Computed values

## Al5C3N [P6_3/mmc], +2% [0001] uniaxial strain
GGA-PBE results
hole mass (harmonic mean over directions): 0.675 m_e
energy relative to the unstrained cell: 3.865 meV/atom
uniaxial stress, positive in tension: 5.356 GPa

## B2 AuZn
GGA-PBEsol results
density of states within about 0.2 eV of the Fermi level: 0.238 states/eV per atom
mean Fermi velocity: 14.54 10⁵ m/s
shear modulus (Hill average): 22.14 GPa
Young's modulus (Hill average): 63.14 GPa
elastic constant C11: 147.2 GPa
elastic constant C12: 139.9 GPa
experiment: C11 147.4 GPa (single crystal, experiment), C12 133.9 GPa (single crystal, experiment)

## Ba3SeTe2 [P-6m2]
GW (G0W0 from PBE) results
computed smallest direct gap: 3.125 eV

## CoAuFeGe2 [Pmma]
GGA-PBE results
formation energy: 0.0 eV/atom

## cubic SrSnO3 [Pm-3m]
GGA-PBEsol results
density: 6.292 g/cm³
mean distance to the nearest neighbour: 2.200 Å
lattice constant a: 4.064 Å
mean distance from the Sr site to its 12 nearest neighbours: 2.874 Å
experiment: SrSnO3 (perovskite, Pnma): density 6.434 g/cm³ (from unit-cell volume)

## HfZrO4 [Pmmn], at 4.5 GPa
GGA-PBE results
electron effective mass: 0.89 m_e

## TiNiSi-type LaPtSn [Pnma]
GGA-PBEsol results
density of states within about 0.4 eV of the Fermi level: 0.614 states/eV per atom

## Pt2GeSi [Pmc2_1]
GGA-PBE results
lattice constant a: 3.701 Å
lattice constant b: 6.081 Å
lattice constant c: 5.741 Å
density: 12.62 g/cm³
mean distance to the nearest neighbour: 2.450 Å

## NaAg2PS4 [P-42c]
GGA-PBE results
remark: doubtful: it includes the strain energy of another functional's geometry
energy relative to the I-42m order: 47.95 meV/atom

## TiBrCl [P4/nmm]
SCAN results
magnetic moment: 0.7 μB/atom

## ZrWO5 [I4mm]
GGA-PBEsol results
volume: 20 Å³/atom

## InAl3N4 [C2/m]
GGA-PBEsol results
hole mass (harmonic mean over directions): 0.475 m_e